Computed values

PBEsol gives In₄AsP₃ (Cc) (remark: doubtful: it includes the strain energy of another functional's geometry) an enthalpy of formation of -0.20 eV per atom. PBEsol predicts that BaSrTi2S6 (P-6m2) has an enthalpy of formation of -1.67 eV per atom. PBE+U predicts that CaP₂Cr₂O₈ (R-3) has an enthalpy of formation of -2.55 eV per atom. AM05 predicts that YTaO₄ (yttrium tantalum oxide) (I-4m2) has an enthalpy of formation of -3.16 eV per atom. Experimentally, YTaO4 (M' monoclinic, P2/c) has a formation enthalpy of -2067 kJ/mol, or -3.571 eV/atom (powder, 298 K, oxide melt solution calorimetry with literature oxide enthalpies). PBE predicts that MnSnSe3 (R3) (spins ferromagnetic) has an enthalpy of formation of -0.38 eV per atom. PBEsol gives TbCoAgB₂ (terbium cobalt silver boride) (I-4m2) an enthalpy of formation of -0.12 eV per atom. MACE-MPA-0 (machine-learned potential) gives MgTiO₃ (magnesium titanium oxide) (Cm) an enthalpy of formation of -2.97 eV per atom. In experiments on MgTiO3 (R-3), the formation enthalpy is -1576.2 kJ/mol. PBE+D3(BJ) predicts that Zr₂SeTe₃ (P-3m1) has an enthalpy of formation of -0.88 eV per atom. PW91 predicts that MoSi₂C₃ (P3m1) (remark: doubtful: it includes the strain energy of another functional's geometry) has an enthalpy of formation of 0.00 eV per atom. PBE+D3(BJ) gives Al₈Te₂Se₅S (P3m1) an enthalpy of formation of -0.56 eV per atom. MACE-MPA-0 (machine-learned potential) gives MnIrSi (manganese iridium silicide) (Pnma) an enthalpy of formation of -0.56 eV per atom. LDA gives Ru₂PS₂Br (P2₁) an enthalpy of formation of -0.61 eV per atom. PET-OMAD-S (machine-learned potential) gives HfTi₃Si₃Ge (Pm) an enthalpy of formation of -0.81 eV per atom. MACE-MPA-0 (machine-learned potential) gives ScTaReZn (F-43m) an enthalpy of formation of -0.17 eV per atom. SevenNet-0 (machine-learned potential) gives Mg₃As₂ (magnesium arsenide) (Pn-3m) an enthalpy of formation of -0.50 eV per atom. In experiments on Mg3As2 (phase not stated), the formation enthalpy is -88.8 kcal/mol (298 K). LDA predicts that BiSb₅Te₆ (P3m1) (remark: doubtful: it includes the strain energy of another functional's geometry) has an enthalpy of formation of -0.10 eV per atom.